First-principles data

compound  space group  system  expt.  theory  remark  result
RuPb2  #140  at 3 GPa  -  HSE06 hybrid DFT  without LO-TO splitting  highest phonon wavenumber at q = 0 (without LO–TO splitting) 200 cm⁻¹
Sb2Se2Te  R-3m  -  Sb2Se2Te (R3m): volume 28.79 Å³/atom (diffraction)  DFT-LDA  -  average volume per atom 27.1 Å^3/atom
LaMn2Si2  #139  -  ordered moment 2.74 μB (for Mn, 4.2 K, neutron powder diffraction)  HISS  -  density of states within about 0.2 eV of the Fermi energy 0.219 states/eV per atom; spin polarization P close to the Fermi level -29.90 %; highest spin moment of any atom 4.336 μB
chalcopyrite ZnSnAs2  -  -0.5% biaxial strain in the (001) plane  unstrained ZnSnAs2 (I-42d): band gap 0.67 eV  HSE06 hybrid DFT  -  calculated bandgap 0.68 eV